formula	space group	case	observed	theory	remark	result
SnGe3Si2N8	Pm	-	-	HSE06	-	calculated largest energy gap near the Fermi level 3.534 eV; calculated E$_{LUMO}$ − E$_{HOMO}$ 3.534 eV
Li$_3$PS$_4$	I$\bar{4}$2m	neutral lithium monovacancy (site 2 of 2), cell size N$_{atoms}$ = 32	-	AM05	-	calculated largest energy gap near the Fermi level 2.841 eV; calculated E$_{LUMO}$ − E$_{HOMO}$ 0.000 eV
4H-SiC	P63mc	-	band gap 3.2 eV (4H, indirect)	HSE06	-	calculated largest energy gap near the Fermi level 3.187 eV; calculated E$_{LUMO}$ − E$_{HOMO}$ 3.187 eV
GeIn$_2$O$_7$Si	Cm	antimony substitutional on germanium, 1/4 substitution	-	r2SCAN+rVV10	-	calculated largest energy gap near the Fermi level 2.772 eV; calculated E$_{LUMO}$ − E$_{HOMO}$ 0.000 eV
magnesium cadmium copper oxide (Mg$_4$CdCuO$_6$)	P2/m	-	-	PBEsol0	doubtful	calculated largest energy gap near the Fermi level 3.617 eV
skippenite (Bi2Se2Te)	R-3m	As substituting for Se, 12.5% As	undoped Bi2Se2Te (alloy, R-3m): band gap 0.25 eV (ARPES at 10-80 K)	PBE+D3(BJ)	-	calculated largest energy gap near the Fermi level 0.428 eV; calculated E$_{LUMO}$ − E$_{HOMO}$ 0.000 eV
thorium hafnium oxide (ThHf$_2$O$_6$)	P$\bar{3}$1m	-	-	HSE06	-	calculated largest energy gap near the Fermi level 6.174 eV; calculated E$_{LUMO}$ − E$_{HOMO}$ 6.174 eV
ordered Mg$_{0.5}$Zn$_{0.5}$O	R$\bar{3}$m	nickel substitutional on zinc, 1/7 substitution	Mg0.5Zn0.5O (alloy): band gap 4.5 eV (film, metastable solid solution)	revPBE	-	calculated largest energy gap near the Fermi level 1.999 eV; calculated E$_{LUMO}$ − E$_{HOMO}$ 1.999 eV
AlAs$_2$Ga$_3$P$_2$	Pm	silicon substitutional on gallium (site 3 of 3), doped with 16.7% silicon, biaxially strained by +1.6% in the ordered crystal's own (001) plane	-	SCAN	-	calculated largest energy gap near the Fermi level 1.103 eV; calculated E$_{LUMO}$ − E$_{HOMO}$ 0.000 eV
As$_2$Ge$_3$P$_4$Si$_3$	-	tin substitutional on arsenic (next to 2 Ge and 1 Si) in a sheet, 1/6 substitution	-	PBEsol	-	calculated largest energy gap near the Fermi level 0.756 eV; calculated E$_{LUMO}$ − E$_{HOMO}$ 0.000 eV
ordered Hf$_{0.5}$Zr$_{0.5}$Se$_2$	-	neutral zirconium monovacancy in a sheet, cell size N$_{atoms}$ = 24	-	HSE03	-	calculated largest energy gap near the Fermi level 0.873 eV; highest spin magnetic moment among all atomic sites 0.310 μB
Ca2SnO4	Pbam	-	band gap 5.05 eV	HSE06	-	calculated largest energy gap near the Fermi level 4.267 eV; calculated E$_{LUMO}$ − E$_{HOMO}$ 4.267 eV
Cl$_2$HfN$_2$Zr	R3m	neutral zirconium monovacancy, cell size N$_{atoms}$ = 24	-	PBE+D3(BJ)	-	calculated largest energy gap near the Fermi level 2.143 eV; calculated E$_{LUMO}$ − E$_{HOMO}$ 0.229 eV
CdS$_2$SeZn$_2$	P3m1	neutral selenium monovacancy, cell size N$_{atoms}$ = 24	-	RPBE	-	calculated largest energy gap near the Fermi level 1.413 eV; calculated E$_{LUMO}$ − E$_{HOMO}$ 1.413 eV
Ge$_2$O$_8$SiSn	P1	neutral silicon-on-germanium antisite (site 1 of 2), cell size N$_{atoms}$ = 36	-	PBE	-	calculated largest energy gap near the Fermi level 3.433 eV; calculated E$_{LUMO}$ − E$_{HOMO}$ 3.433 eV
ordered Ga$_{1.5}$Al$_{0.5}$O$_3$	R3	neutral gallium-on-aluminum antisite, cell size N$_{atoms}$ = 40	Ga1.5Al0.5O3 (alloy, monoclinic beta, C2/m): band gap 5.15 eV (film, XPS energy loss onset)	PBE0@PBE	-	calculated largest energy gap near the Fermi level 5.325 eV; calculated E$_{LUMO}$ − E$_{HOMO}$ 5.325 eV
magnesite (CMgO$_3$)	-	-	-	r2SCAN	-	calculated largest energy gap near the Fermi level 5.731 eV; calculated E$_{LUMO}$ − E$_{HOMO}$ 5.731 eV
ordered Cd$_{0.5}$Zn$_{0.5}$S	P$\bar{4}$m2	-	-	PBE	-	calculated largest energy gap near the Fermi level 1.364 eV; calculated E$_{LUMO}$ − E$_{HOMO}$ 1.364 eV
Cd$_3$S$_3$SeZn	R3m	neutral selenium-on-sulfur antisite, cell size N$_{atoms}$ = 32	-	HSE06@PBE	-	calculated largest energy gap near the Fermi level 2.007 eV; calculated E$_{LUMO}$ − E$_{HOMO}$ 2.007 eV
ordered SnS$_{1.5}$Se$_{0.5}$	P3m1	chlorine substitutional on sulfur (site 2 of 3), biaxial ε$_∥$ = +1% on (0001), doping level 1/12	-	revPBE+D3(BJ)	-	calculated largest energy gap near the Fermi level 0.562 eV; calculated E$_{LUMO}$ − E$_{HOMO}$ 0.000 eV
indium gallium aluminum arsenide (InGaAlAs$_3$)	P3m1	neutral gallium-on-aluminum antisite, cell size N$_{atoms}$ = 24	-	HSE06	-	calculated largest energy gap near the Fermi level 0.978 eV; calculated E$_{LUMO}$ − E$_{HOMO}$ 0.978 eV
lutetium niobium vanadium oxide (Lu$_2$NbVO$_8$)	I$\bar{4}$	neutral interstitial lithium atom, cell size N$_{atoms}$ = 24	-	HSE06+D3(BJ)	-	calculated largest energy gap near the Fermi level 2.421 eV; calculated E$_{LUMO}$ − E$_{HOMO}$ 0.828 eV; M$_{tot}$ per cell 1 μB; highest spin magnetic moment among all atomic sites 0.722 μB
SSeW	Pm	neutral sulfur monovacancy (site 2 of 4), cell size N$_{atoms}$ = 24	SSeW (P3m1): optical gap 1.9 eV (film, 1 layer, 0 K, photoluminescence)	rev-vdW-DF2	-	calculated largest energy gap near the Fermi level 0.669 eV; calculated E$_{LUMO}$ − E$_{HOMO}$ 0.669 eV
Se$_2$Si	C2/c	sulfur substitutional on selenium, 1/24 substitution	undoped Se2Si (phase not stated): band gap 2.4 eV	LDA	-	calculated largest energy gap near the Fermi level 1.487 eV; calculated E$_{LUMO}$ − E$_{HOMO}$ 1.487 eV
Mg3Zn2O5	C2/m	-	-	HSE06@PBE	-	calculated largest energy gap near the Fermi level 4.434 eV; calculated E$_{LUMO}$ − E$_{HOMO}$ 4.434 eV
magnesium zinc telluride (MgZn$_2$Te$_3$)	P3m1	-	-	HSE03	-	calculated largest energy gap near the Fermi level 1.998 eV; calculated E$_{LUMO}$ − E$_{HOMO}$ 1.998 eV
ScInN2	P2/m	-	-	rVV10	-	calculated largest energy gap near the Fermi level 1.583 eV; calculated E$_{LUMO}$ − E$_{HOMO}$ 1.583 eV
elpasolite Cs$_2$F$_6$InNa	-	potassium substitutional on sodium, 1/4 substitution	-	HSE06@PBE	-	calculated largest energy gap near the Fermi level 7.473 eV; calculated E$_{LUMO}$ − E$_{HOMO}$ 7.473 eV
rock-salt ScN	Fm-3m	O substituting for N, 1 in 16	undoped ScN (Fm-3m): band gap 0.9 eV	r2SCAN	-	calculated largest energy gap near the Fermi level 0.448 eV; calculated E$_{LUMO}$ − E$_{HOMO}$ 0.000 eV
AsGa$_3$P$_2$	P$\bar{4}$m2	neutral phosphorus-on-arsenic antisite, cell size N$_{atoms}$ = 24	-	PBE+D3(BJ)	-	calculated largest energy gap near the Fermi level 1.480 eV; calculated E$_{LUMO}$ − E$_{HOMO}$ 1.480 eV
wurtzite GaP	-	neutral phosphorus-on-gallium antisite, -1.5% biaxial strain in the (0001) plane, 36-atom supercell	GaP (P63mc): band gap 2.19 eV (nanostructure, film, 10 K, photoluminescence excitation)	r2SCAN+D3(BJ)	doubtful	calculated largest energy gap near the Fermi level 0.407 eV
GeMg$_2$O$_6$Si	R3	-	-	LDA	-	calculated largest energy gap near the Fermi level 4.193 eV; calculated E$_{LUMO}$ − E$_{HOMO}$ 4.193 eV